Simulation summary

At the DFT (PBEsol) level, MgCu3In2 (space group P-3m1) shows a bulk resistivity × MFP, c direction of 10.35 10⁻¹⁶ Ω m².
According to SOGGA, Al4Si4As3P (space group Cm) (remark: doubtful: it includes the strain energy of another functional's geometry) has a ΔE<sub>mix</sub> vs. P3m1 AlSiP and P3m1 AlSiAs of 0.300 meV per atom.
According to WC, MgCdZn4Se4STe (space group P1) has an electron effective mass m* of 0.11 mₑ.
At the DFT (LDA) level, FeB-type TiSi (space group Pnma, no. 62) shows a V/N of 14 Å3/atom.
According to PBEsol+U+SOC, LaPdGa<sub>6</sub> (space group P4/mmm, no. 123) (remark: doubtful) has an average DOS within approximately ±0.2 eV of the Fermi level of 0.297 states/eV per atom.
At the DFT (LDA) level, WV<sub>2</sub>Si<sub>6</sub> (space group C222, no. 21) (remark: doubtful: it includes the strain energy of another functional's geometry) shows a formation energy per atom of -0.5 eV per atom.
According to r²SCAN+D3(BJ), Na<sub>3</sub>SeF (space group Pm-3m, no. 221) has a formation energy per atom of -2.0 eV per atom.
According to DFT (LDA), InBrI<sub>2</sub> (space group P-1, no. 2) has a formation energy per atom of -1.0 eV per atom.
According to hybrid DFT (HSE06), Na<sub>2</sub>YBiSe<sub>4</sub> (space group P2/m, no. 10) has a unit-cell parameter a of 7.238 Å, a lattice parameter b of 4.158 Å, a c of 7.400 Å, a ρ of 5.200 g/cm³, an average distance from each atom to its closest neighbor of 2.928 Å and a cell angle beta (conventional cell) of 108.9 °.
At the rev-vdW-DF2 level, TaPt<sub>2</sub> (space group I4/mmm, no. 139) shows a formation energy per atom of -0.8 eV per atom.
According to PET-OMAD-S (machine-learned potential), Ti<sub>2</sub>RuMoN<sub>4</sub> (space group P-6m2, no. 187) has a minimum optical phonon frequency ω<sub>min</sub> at the Γ point (imaginary modes negative) of -186.1 cm^-1.
At the HISS level, Sn3NO4F3 (space group R3) (at 5 GPa) (remark: without LO-TO splitting) shows a highest Γ-point phonon frequency of 1506 cm^-1.
According to DFT (PBEsol), BaAlAu2Zn (space group I-4m2) has a stiffness matrix element C33 of 81.55 GPa, a stiffness matrix element C44 of 28.26 GPa, an isotropically averaged Drude plasma energy of 4.979 eV, a basal-plane Drude plasma energy ħω_p of 5.565 eV, a Drude ħω_p (c-axis component) of 3.524 eV and a direction-averaged ρλ of 13.54 10⁻¹⁶ Ω m².
At the hybrid DFT (HSE06) level, Sr2IrCu (space group R3m) shows a formation energy per atom of -0.1 eV per atom.
At the DFT (r2SCAN) level, CsKMnF<sub>2</sub>Cl<sub>4</sub> (space group I-4m2, no. 119) shows a V/N of 26 Å3/atom.
According to rev-vdW-DF2, B<sub>3</sub>N<sub>2</sub>P (space group C222, no. 21) has a V/N of 8 Å3/atom.
According to DD-RSH-CAM, Pb<sub>4</sub>SnTe<sub>5</sub> (space group R-3m, no. 166) has a theoretical band gap of 0.7 eV. When Pb0.8Sn0.2Te (alloy, Fm-3m) is measured, the band gap is 0.21 eV (300 K, p-type, electrolyte contact, near-surface region, capacitance-voltage extrapolation).
According to HSE03, LaPtAs (space group I4<sub>1</sub>md, no. 109) has a minimum optical phonon frequency ω<sub>min</sub> at the Γ point (imaginary modes negative) of 43.97 cm^-1.
According to DFT (r2SCAN), ScInTeS<sub>5</sub> (space group P1, no. 1) has a transverse wave speed c<sub>T</sub> in a polycrystalline solid of 1.701 km/s and an elastic Debye temperature θ<sub>D</sub> of 184.6 K.
According to hybrid DFT (HSE06), In<sub>4</sub>AlAs<sub>2</sub>NSb<sub>2</sub> (space group Cm, no. 8) (remark: doubtful: it includes the strain energy of another functional's geometry) has a ΔE<sub>mix</sub> vs. Cm In<sub>4</sub>AlAs<sub>3</sub>Sb<sub>2</sub> and Cm In<sub>4</sub>AlN<sub>3</sub>Sb<sub>2</sub> of 88.53 meV per atom.
At the SOGGA level, delafossite CuInO2 (space group R-3m) (+1.2% shear strain between [0001] and [1-100]) (remark: without LO-TO splitting) shows a highest Γ-point phonon frequency of 658 cm^-1. Measurements on unstrained CuInO2 (3-layer polytype, R-3m) find a highest zone-centre phonon of 678 cm⁻¹ (powder, Raman).
According to PET-MAD-S 1.6 (machine-learned potential), W<sub>3</sub>TaRh<sub>2</sub> (space group Fmm2, no. 42) has a formation energy per atom of 0.0 eV per atom.
At the hybrid DFT (HSE06) level, Sr<sub>2</sub>PtSe (space group P4/mmm, no. 123) shows a theoretical lowest direct band-gap energy E<sub>dir</sub> of 1.773 eV.
At the DFT (LDA) level, Rh2PdSi2 (space group P4/mbm) shows an average DOS within approximately ±0.2 eV of the Fermi level of 0.384 states/eV per atom.
At the optB88-vdW level, Pt<sub>2</sub>Ag (space group I4/mmm, no. 139) shows an average DOS within approximately ±0.2 eV of the Fermi level of 1.219 states/eV per atom and an average electron speed at the Fermi level of 3.233 10⁵ m/s.
At the DFT (r2SCAN) level, FrBiF<sub>6</sub> (space group R-3, no. 148) shows a static dielectric constant κ of 5.
At the PBEsol+SOC level, VTiMo2Te8 (space group Pmm2) shows a theoretical band gap of 0.0 eV.
According to SCAN, TiCoAl<sub>5</sub> (space group P4/mmm, no. 123) has a V/N of 15 Å3/atom.
According to DFT (PBEsol), CdIn2SiO6 (space group R-3) has an electron effective mass m* of 0.20 mₑ.
At the DFT (LDA) level, LaScIn<sub>2</sub>O<sub>6</sub> (space group R-3, no. 148) (+0.8% axial strain in the [11-20] direction) shows a theoretical band gap of 2.7 eV.
According to DFT (PBEsol), YAlGe (space group P-6m2, no. 187) has a V/N of 20 Å3/atom. Experimentally, YAlGe (Cmcm) has a volume of 20.31 Å³/atom (diffraction).
According to N12, ZnPtAs (space group F-43m) (on the lattice of MgPtAs) has a minimum optical phonon frequency ω<sub>min</sub> at the Γ point (imaginary modes negative) of 114.4 cm^-1.